{"compound": "ZrRhGe", "space_group": "Pnma", "method": "r2SCAN+rVV10", "average volume per atom [Å^3/atom]": 16.6}
{"compound": "SrAs₂O₆", "space_group": "P3̄1m", "method": "rev-vdW-DF2", "average volume per atom [Å^3/atom]": 12.7}
{"compound": "GaTeCl", "space_group": "P3m1", "method": "r2SCAN+rVV10", "average volume per atom [Å^3/atom]": 30.6, "experiment": "GaTeCl (Pnnm): volume 28.80 Å³/atom (diffraction)"}
{"compound": "Ba₂CdAs₂", "space_group": "P4̄m2", "method": "PBE", "average volume per atom [Å^3/atom]": 33.0, "experiment": "Ba2CdAs2 (Cmc21): volume 32.18 Å³/atom (150 K, diffraction)"}
{"compound": "rhombohedral BaTiO3", "space_group": "R3m", "method": "r2SCAN", "average volume per atom [Å^3/atom]": 13.0, "experiment": "volume 12.84 Å³/atom (diffraction)"}
{"compound": "ZrSiSe", "space_group": "P4/nmm", "method": "LDA", "average volume per atom [Å^3/atom]": 17.6, "experiment": "volume 18.30 Å³/atom (diffraction)"}
{"compound": "Re₄₇Pb", "space_group": "P6̄2m", "method": "r2SCAN", "average volume per atom [Å^3/atom]": 14.8}
{"compound": "CeIr2Si2", "space_group": "I4/mmm", "method": "r2SCAN", "average volume per atom [Å^3/atom]": 17.0, "experiment": "volume 17.00 Å³/atom (diffraction)"}
{"compound": "NdOsSi", "space_group": "Pnma", "method": "r2SCAN", "average volume per atom [Å^3/atom]": 18.9}
{"compound": "ScGeTe", "space_group": "I4/mmm", "method": "r2SCAN+rVV10", "average volume per atom [Å^3/atom]": 21.9}
{"compound": "NbMoO₂(PO₄)₂", "space_group": "P4", "method": "r2SCAN", "average volume per atom [Å^3/atom]": 11.8}
{"compound": "NaAgSc₂O₄", "space_group": "P3̄m1", "method": "r2SCAN", "average volume per atom [Å^3/atom]": 12.7}
{"compound": "LaThN₂", "space_group": "P4/mmm", "method": "r2SCAN", "average volume per atom [Å^3/atom]": 17.8}
{"compound": "Li₂ZnAl₂O₅", "space_group": "C2/m", "method": "r2SCAN", "average volume per atom [Å^3/atom]": 8.4}
{"compound": "Ra₂ZnP₂", "space_group": "Ibam", "method": "r2SCAN+rVV10", "average volume per atom [Å^3/atom]": 30.2}
{"compound": "LaIn₃", "space_group": "Pm3̄m", "method": "r2SCAN", "average volume per atom [Å^3/atom]": 27.1}